Simulation summary

| formula | symmetry | system | experiment | method | remark | result |
|---|---|---|---|---|---|---|
| PdSeS | Pca2₁ | +3% uniaxial strain along [010] | - | rev-vdW-DF2 | - | mean strain normal to the load axis -0.483 % |
| B₂NP | P3m1 | - | - | RPBE | - | single-crystal elastic constant C13 48.28 GPa; single-crystal elastic constant C33 629.6 GPa; single-crystal elastic constant C44 164.4 GPa |
| Fe₄Co₂PtNi | Amm2 | -3.6% uniaxial strain along [100] | - | PBEsol | - | DOS near E_F (about ±0.2 eV) 0.797 states/eV per atom; spin polarisation of the electronic states near the Fermi level -55.29 %; maximum site-projected spin moment 2.664 Bohr magnetons; tension-positive uniaxial stress -7.656 GPa |
| Fe₂PtPdNi₄ | Amm2 | -0.5% uniaxial strain along [001] | - | PET-OMat-S (machine-learned potential) | - | mean atomic volume 12 Å^3/atom |
| cubic boron arsenide | - | +0.5% biaxial strain in the (001) plane | unstrained BAs (F-43m): volume 13.63 Å³/atom (diffraction) | PBE | - | mean atomic volume 14 Å^3/atom |
| B2 FeRh | Pm-3m | -4.5% biaxial strain in the (001) plane, other dimensions held | - | PBEsol | without LO-TO splitting | highest-frequency Γ mode without LO–TO splitting 245 1/cm |
| TiNbRuCo | P4mm | - | - | PBE | - | free-carrier plasma energy in the c direction 3.772 eV; ⟨ρλ⟩ (orientational average) 12.14 10⁻¹⁶ Ω m²; in-plane ρ_0 × λ (⊥ c) 11.34 10⁻¹⁶ Ω m²; ρ × λ parallel to the c axis 14.13 10⁻¹⁶ Ω m² |
| InAl₄P₅ | R3m | -2% uniaxial strain along [0001] | - | PBE | - | average electron effective mass 0.35 m_0 |